1. monoclinic Ca3Cu3(AsO4)4 [P2_1/c, No. 14]: hybrid DFT (HSE06) ε_inf 3.12, index of refraction 1.77, linear birefringence 0.072, below-bandgap Fresnel reflectance 0.077, electronic polarisability 33.9 Å³ per formula unit
2. MgTi4(PO4)6 [R-3]: hybrid DFT (HSE06) ε_inf 3.28, index of refraction 1.81, linear birefringence 0.050, below-bandgap Fresnel reflectance 0.083, electronic polarisability 45.0 Å³ per formula unit
3. triclinic NiTa2Te2O10 [P-1, No. 2]: hybrid DFT (HSE06) ε_inf 4.59, index of refraction 2.14, linear birefringence 0.197, below-bandgap Fresnel reflectance 0.132, electronic polarisability 24.5 Å³ per formula unit
4. TaVO4 [C2/m]: r2SCAN+U and HSE06 ε_inf 4.28, ionic dielectric constant 10.0, index of refraction 2.07, linear birefringence 0.116, below-bandgap Fresnel reflectance 0.121, electronic polarisability 9.58 Å³ per formula unit
5. AlPO4 [I-4]: hybrid DFT (HSE06) ε_inf 2.06, index of refraction 1.43, linear birefringence 0.003, below-bandgap Fresnel reflectance 0.032, electronic polarisability 5.75 Å³ per formula unit [measured: AlPO4 (P3221): electronic permittivity = 2.35 (along c, optical value quoted from Weber's handbook); AlPO4 (berlinite): refractive index = 1.529 (at 589 nm, single tabulated index)]
6. rhombohedral YBi(BO3)2 [R-3, No. 148]: DFT (r2SCAN) ε_inf 3.82, ionic dielectric constant 16.9, index of refraction 1.95, linear birefringence 0.112, below-bandgap Fresnel reflectance 0.104, electronic polarisability 14.4 Å³ per formula unit
7. monoclinic K2MoO3(SeO3) [P2_1/c, No. 14]: DFT (r2SCAN) ε_inf 2.95, ionic dielectric constant 5.47, index of refraction 1.72, linear birefringence 0.079, below-bandgap Fresnel reflectance 0.070, electronic polarisability 15.4 Å³ per formula unit
8. Cs4Bi2MnCl12 [R-3m]: r2SCAN+U+rVV10 and HSE06 ε_inf 3.18, ionic dielectric constant 5.06, index of refraction 1.78, linear birefringence 0.001, below-bandgap Fresnel reflectance 0.079, electronic polarisability 59.5 Å³ per formula unit
9. monoclinic In3SiF7 [Cm, No. 8]: hybrid DFT (HSE06) ε_inf 3.69, index of refraction 1.92, linear birefringence 0.150, below-bandgap Fresnel reflectance 0.100, electronic polarisability 20.7 Å³ per formula unit
10. WO2F2 [Pmc21]: hybrid DFT (HSE06) ε_inf 2.53, index of refraction 1.59, linear birefringence 0.329, below-bandgap Fresnel reflectance 0.052, electronic polarisability 7.75 Å³ per formula unit
11. monoclinic BaCr(AsO4)2 [C2/m, No. 12]: hybrid DFT (HSE06) ε_inf 3.72, index of refraction 1.93, linear birefringence 0.218, below-bandgap Fresnel reflectance 0.101, electronic polarisability 19.3 Å³ per formula unit
12. orthorhombic RbBaPS4 [Pnma, No. 62]: r2SCAN and r2SCAN+rVV10 ε_inf 3.92, ionic dielectric constant 4.89, index of refraction 1.98, linear birefringence 0.058, below-bandgap Fresnel reflectance 0.108, electronic polarisability 22.7 Å³ per formula unit
13. AlB12C2 [Cm]: hybrid DFT (HSE06) ε_inf 12.2, index of refraction 3.50, linear birefringence 0.697, below-bandgap Fresnel reflectance 0.308, electronic polarisability 21.7 Å³ per formula unit
14. hexagonal gallium(III) phosphite (Ga2(HPO3)3) [P6_3/m, No. 176]: hybrid DFT (HSE06) ε_inf 2.60, index of refraction 1.61, linear birefringence 0.026, below-bandgap Fresnel reflectance 0.055, electronic polarisability 16.4 Å³ per formula unit
15. monoclinic Mg2VO3(PO4) [Cm, No. 8]: hybrid DFT (HSE06) ε_inf 3.15, index of refraction 1.78, linear birefringence 0.074, below-bandgap Fresnel reflectance 0.078, electronic polarisability 12.4 Å³ per formula unit
16. monoclinic FeInGaF6 [C2, No. 5]: hybrid DFT (HSE06) ε_inf 2.45, index of refraction 1.57, linear birefringence 0.006, below-bandgap Fresnel reflectance 0.049, electronic polarisability 11.4 Å³ per formula unit
17. monoclinic GdLu3S6 [P2_1/m, No. 11]: r2SCAN and PBEsol ε_inf 7.66, ionic dielectric constant 9.36, index of refraction 2.77, linear birefringence 0.055, below-bandgap Fresnel reflectance 0.220, electronic polarisability 36.5 Å³ per formula unit
18. orthorhombic BT2 (BaTi2O5) [Pnma, No. 62]: hybrid DFT (HSE06) ε_inf 4.04, index of refraction 2.01, linear birefringence 0.007, below-bandgap Fresnel reflectance 0.113, electronic polarisability 13.2 Å³ per formula unit
19. FeN2F2 [C2/m]: hybrid DFT (HSE06) ε_inf 2.08, index of refraction 1.44, linear birefringence 0.030, below-bandgap Fresnel reflectance 0.033, electronic polarisability 4.46 Å³ per formula unit
20. layered antiperovskite Li7O2Br3 [I4/mmm]: DFT (r2SCAN) ε_inf 3.27, ionic dielectric constant 8.95, index of refraction 1.81, linear birefringence 0.000, below-bandgap Fresnel reflectance 0.083, electronic polarisability 17.2 Å³ per formula unit
21. CaLaCrMoO6 [Pc]: hybrid DFT (HSE06) ε_inf 5.38, index of refraction 2.32, linear birefringence 0.081, below-bandgap Fresnel reflectance 0.158, electronic polarisability 17.0 Å³ per formula unit
22. K2Pb3(CO3)3F2 [P63/mmc]: hybrid DFT (HSE06) ε_inf 3.24, index of refraction 1.80, linear birefringence 0.210, below-bandgap Fresnel reflectance 0.082, electronic polarisability 28.2 Å³ per formula unit
23. Aurivillius-phase calcium bismuth tantalate [Cmc2_1, No. 36]: hybrid DFT (HSE06) ε_inf 4.88, index of refraction 2.21, linear birefringence 0.023, below-bandgap Fresnel reflectance 0.142, electronic polarisability 25.2 Å³ per formula unit
24. tetragonal potassium manganese trichloride (KMnCl3) [P4/mbm, No. 127]: r2SCAN+U and HSE06 ε_inf 2.95, ionic dielectric constant 10.5, index of refraction 1.72, linear birefringence 0.005, below-bandgap Fresnel reflectance 0.070, electronic polarisability 11.8 Å³ per formula unit